We ran HSE06 on orthorhombic silver sulfate (Fddd, #70) and found that its computed least direct gap is 3.31 eV.

We ran r2SCAN on LaHCl (P4/nmm, #129) and found that its density is 5.00 g/cm³, its energy above competing phases is 120 meV/atom, its cohesive energy is 4.06 eV/atom and its states at Fermi level is 0.42 per eV per atom.

When Ag on P on 2-plane ZnS on Si(110) is calculated with PBEsol, the log10 of the density of mid-gap states is 13.57 per eV and cm² and the work of separation is 1.10 J/m².

We ran PBEsol on 0.5 µm of AlIn3As4, doped to 1e15 cm⁻³ and found that its energy above the binaries is 7.7 meV per atom.

When RaPd3 (R-3m) is calculated with r2SCAN, the volume is 21 Å³/atom.

We ran HSE06+D3 on Tl2Cu2GeS4 (Ccce) and found that its computed band gap is 1.5 eV.

In experiments on RbMg(CO3)F (P-62m), the volume is 13.21 Å³/atom (293 K, diffraction). When RbMg(CO3)F (P-62m) is calculated with r2SCAN, the volume is 13 Å³/atom.

We ran HSE06+D3 on Na2PbHg3Cl12 (C2/m, #12) and found that its volume is 27 Å³/atom.

We ran r2SCAN on Sm2SeF4 (R-3m, #166) and found that its energy of formation is -4.0 eV/atom.

We ran r2SCAN on NdNi4Tl (F-43m, #216) and found that its energy of formation is -0.2 eV/atom.

We ran DD-r2SCANH with spin-orbit coupling on Li2ZnSiO4 (lithium zinc silicate) (Pc, #7) and found that its computed band gap is 8.0 eV.

We ran r2SCAN+rVV10 on TlScO2 (R-3m, #166) and found that its computed band gap is 1.1 eV.

When the (010) TlBiCl6 surface (C2/m, #12) is calculated with r2SCAN+rVV10, the semilocal ionisation energy is 7.77 eV and the semilocal electron affinity is 6.06 eV.

We ran PBE on the cation-first Ga3InSb4-on-AlGa2InSb4 heterojunction at a strain of +0% (remark: positive if it keeps its carrier in the second material) and found that its valence band offset is -0.100 eV and its conduction band offset is -0.255 eV.

We ran r2SCAN on RbKGe2O3 (R-3m, #166) and found that its energy of formation is -1.6 eV/atom.

When the (10-11) DyCoSi3 surface (P-6m2, #187) (spin-restricted) is calculated with r2SCAN, the surface energy is 1.7 J/m2.